Simulation summary

CsZnSbBr6 (space group P312)
functional: PBEsol
mean electronic relative permittivity: 3.736
long-wavelength refractive index (mean over directions): 1.933
birefringence (extraordinary less ordinary index): -0.292

NaRb2CsF4 (space group Imm2)
functional: PBE0
lowest optical phonon at the zone centre (negative if imaginary): 11.90 cm⁻¹

Sn2Ru (space group I4/mcm), (110)-plane biaxial strain: +1%
functional: PBEsol
remark: without LO-TO splitting
top optical phonon: 228 cm⁻¹

GaNaSe2 (space group I-42d)
functional: r2SCAN
volume: 26 Å³ per atom

In4AuPd (space group P4/mmm)
functional: HSEsol+SOC
density of states within about 0.2 eV of the Fermi level: 0.291 states/eV per atom

Pd3Si2 (space group R-3m)
functional: PBEsol
remark: without LO-TO splitting
top optical phonon: 388 cm⁻¹

InAl2N3 (space group P3m1), -1% uniaxial strain along [0001]
functional: r2SCAN
energy relative to the unstrained cell: 1.475 meV/atom
uniaxial stress, positive in tension: -3.722 GPa

Mg4AsSe2Cl (space group I4/mmm)
functional: HSE06
volume: 21 Å³ per atom

2-manganese tetraphosphide, (010)-plane biaxial strain: +2%
functional: DD-RSH-CAM
calculated band gap: 1.7 eV
lab value: unstrained MnP4 (monoclinic 8-layer (8L), C2/c): band gap = 0.28 eV (single crystal, thermal gap, twice the resistivity activation energy, resistivity vs temperature)

Cd2K2OSe2 (space group C2/m), +3% (010) biaxial strain, out-of-plane dimension fixed
functional: HSE06
lowest optical phonon at the zone centre (negative if imaginary): 58.35 cm⁻¹

AgCuLa4Mg6 (space group Fmm2)
functional: r2SCAN
energy of formation: -0.1 eV per atom

AuSc3Y3Si2 (space group P-62m)
functional: PET-MAD-S 1.6 (machine-learned potential)
bulk modulus: 78 GPa

MoW3S4O4 (space group Pm)
functional: LDA
calculated band gap: 0.7 eV

CuLi2P (space group F-43m)
functional: PBEsol
energy of formation: -0.5 eV per atom

ErPtBi (space group F-43m), +2% biaxial strain in the (001) plane
functional: r2SCAN
largest spin moment on one atom: 2.832 μB
energy relative to the unstrained cell: 9.478 meV/atom
mean in-plane stress, positive in tension: 3.050 GPa

Al2Te2BrI (space group Cm)
functional: HSE06+D3
volume: 37 Å³ per atom

Zn3Cd3SeTe5 (space group P3m1), ε_[0001] = +3%, uniaxial
functional: GLLB-SC
calculated band gap: 0.6 eV

In2GaZnAu4La2 (space group C222)
functional: PBEsol
lowest optical phonon at the zone centre (negative if imaginary): 37.07 cm⁻¹

SiP (space group R3m)
functional: HSE06+D3(BJ)
calculated smallest direct gap: 2.730 eV
lab value: SiP (Cmc21): band gap = 1.71 eV

InAlCu4Sc6 (space group I4/mmm)
functional: PBEsol
calculated band gap: 0.0 eV

BeZnCd4S6 (space group Cm)
functional: HSE06
calculated smallest direct gap: 2.738 eV

AuHgRbS2 (space group Cmme)
functional: WC
remark: doubtful: it includes the strain energy of another functional's geometry
energy of formation: -0.5 eV per atom

AlPt2MgCa (space group I-4m2)
functional: optPBE-vdW
density of states within about 0.2 eV of the Fermi level: 0.413 states/eV per atom

CuNiSr2Sb2 (space group P-6m2), (0001)-plane biaxial strain: +2.4%
functional: TASK
calculated band gap: 0.0 eV

ZnCs2SiTe4 (space group I-42m)
functional: PBEsol
mean electron mass: 0.39 electron masses

TaRbSCl4 (space group C2)
functional: rVV10
elastic Debye temperature: 160.7 K

Ga2Zr (space group P6/mmm), [0001], [11-20] shear strain component = +4.5%
functional: PBEsol
remark: without LO-TO splitting
top optical phonon: 300 cm⁻¹

HfZr2WN4 (space group Pmm2)
functional: PBEsol
remark: without LO-TO splitting
top optical phonon: 661 cm⁻¹

rhombohedral tungsten disulfide
functional: rVV10
calculated smallest direct gap: 1.774 eV
lab value: smallest direct gap = 2.06 eV (3R, 77 K, A exciton transition energy, exciton binding not added)

ZnSbO2F (space group P2_1/m)
functional: rVV10
mean distance from the Zn site to its 4 nearest neighbours: 2.052 Å

Al2PNbO8 (space group Cmmm)
functional: r2SCAN
remark: without LO-TO splitting
top optical phonon: 918 cm⁻¹

gadolinium indate (space group R-3c)
functional: r2SCAN
volume: 13 Å³ per atom
lab value: GdInO3 (P63cm): volume = 14.27 Å³/atom (273 K, diffraction)